## B2NP (R3m), -2% biaxial strain in the (0001) plane
PET-MAD-S 1.6 (machine-learned potential) results
volume per atom: 9 Å^3/atom

## Hf3NbS8 (Pm-3m), at 4.5 GPa
PBE results
volume per atom: 19 Å^3/atom

## rock-salt SiC (Fm-3m)
PBE+D3(BJ) results
volume per atom: 8 Å^3/atom
observed: SiC (24-layer polytype, R3m): volume = 10.37 Å³/atom (diffraction)

## rock-salt SrSe (Fm-3m)
PBE+D3(BJ) results
volume per atom: 30 Å^3/atom
observed: volume = 30.23 Å³/atom (diffraction)